Computed values

Within r²SCAN+rVV10, Ba₃Pt₂Bi₃ in Cmcm, no. 63 is found to have a D_calc of 9.54 g/cc, an energy relative to competing phases of 36 meV/atom, a crystal binding energy relative to isolated atoms of 4.22 eV atom⁻¹ and an electronic DOS g(EF) of 0.37 per eV per atom.

the Ni₃Si₄(201̄) surface in C2/m, no. 12 was studied in r2SCAN (remark: on (20−1), nearest to Si), where its ΔE‡_diss(H₂S*, r²SCAN) equals 0.18 eV and its ETS(H₂S dissociation, r²SCAN) equals -0.109 eV.

Y2SiSe in R-3m was studied in r²SCAN+rVV10, where its D_calc equals 4.80 g/cc, its energy relative to competing phases equals 35 meV/atom, its crystal binding energy relative to isolated atoms equals 5.58 eV atom⁻¹ and its electronic DOS g(EF) equals 0.16 per eV per atom.

Gd₁₂Nb₃SbO₂₈ in C2/m, no. 12 was studied in r2SCAN (remark: the magnetic order is undecided), where its maximum local magnetic moment equals 6.88 μ_B, its magnetisation μ0M equals 0.54 T and its energetic preference for ferromagnetism over the lowest-lying alternative ordering equals -2 meV per magnetic atom.

Na₂AgGdBr₆ in C2, no. 5 was studied in HSE06, where its theoretical Eg (direct) equals 4.43 eV.

Within r²SCAN+rVV10, Ba₃Hf₂Se₇ in I4/mmm, no. 139 is found to have a D_calc of 6.18 g/cc, an energy relative to competing phases of 50 meV/atom and a crystal binding energy relative to isolated atoms of 5.22 eV atom⁻¹.

Measurements on GeAs (C2/m) find a band gap of 0.8 eV (monoclinic layered, single crystal, 77 K, scanning tunnelling spectroscopy). Within HSE06, monoclinic GeAs in C2/m is found to have a theoretical band gap Eg of 0.95 eV.

the KMgAs(100) surface in P4/nmm, no. 129 was studied in r2SCAN (remark: on (100), next to As, K and Mg), where its dissociative adsorption barrier of gas-phase H₂ (r2SCAN) equals 0.47 eV, its ΔE‡_diss(H₂*, r²SCAN) equals 0.55 eV, its ETS(H₂ dissociation, r²SCAN) equals 0.47 eV and its dissociative chemisorption energy of H₂ with fragments on neighbouring sites at the r²SCAN level equals -0.11 eV.

Within r2SCAN, ScAuIn in P-62c is found to have a D_calc of 9.69 g/cc, an energy relative to competing phases of -40 meV/atom, a crystal binding energy relative to isolated atoms of 4.03 eV atom⁻¹ and an electronic DOS g(EF) of 0.28 per eV per atom.

Within r2SCAN, NaBeAs in P4/nmm, no. 129 is found to have a formation energy per atom of -0.52 eV atom⁻¹.

Within r2SCAN, SmNb2N4 in Cmcm is found to have a formation energy per atom of -1.42 eV atom⁻¹.

The (101) surface of LiUF5 in I41/a was studied in r²SCAN+rVV10, where its surface energy equals 0.60 J/m².

ordered Mg₀.₈Zn₀.₂O in C2/m, no. 12 was studied in DD-RSH-CAM with spin-orbit coupling, where its theoretical band gap Eg equals 7.36 eV.

Pd₆Te in R3̄m, no. 166 was studied in r2SCAN (remark: 37% if the elements aren't told apart), where its area fraction of the dominant facet family in the Wulff shape equals 24 %.

Y16CuSi31 in Fmm2 was studied in r2SCAN, where its atomic volume equals 19.0 Å^3/atom.

Within r²SCAN+rVV10, Heusler Ru₂FeSn is found to have a formation energy per atom of -0.12 eV atom⁻¹.

Within r2SCAN, the Sc₂Zr₃Ge₄(110) surface in P4₁2₁2, no. 92 is found to have a surface energy of 1.44 J/m².

Within r²SCAN+U, Mg7MnMo16O32 in I-42m is found to have a maximum local magnetic moment of 4.11 μ_B, a magnetisation μ0M of 0.09 T and an energetic preference for ferromagnetism over the lowest-lying alternative ordering of -206 meV per magnetic atom.

When Nb2O5 (high-temperature form, P2/m) is measured, the formation enthalpy is -454 kcal/mol (298 K). Nb2O5 in C2 was studied in r2SCAN, where its formation energy per atom equals -2.54 eV atom⁻¹.

Within RPBE, Ca₃Bi₂Te₆ in R3̄m, no. 166 (compare: mixture) is found to have a RPBE equilibrium volume of 39.49 Å^3/atom and a RPBE enthalpy of formation ΔHf at 0 K of -0.988 eV atom⁻¹.

Within r2SCAN, the (010) surface of Na3WN3 in Cc is found to have an E_vac − E_VBM of 2.23 eV.

Within G0W0 with spin-orbit coupling, ordered Mg₀.₅Hg₀.₅Se in P4̄m2, no. 115 is found to have a theoretical band gap Eg of 1.75 eV.

Pd₃Bi₂S₂ in I2₁3, no. 199 was studied in r2SCAN, where its atomic volume equals 21.1 Å^3/atom.

Mg₂Ir₅AlB₂ in P4/mbm, no. 127 was studied in r2SCAN, where its atomic volume equals 12.9 Å^3/atom.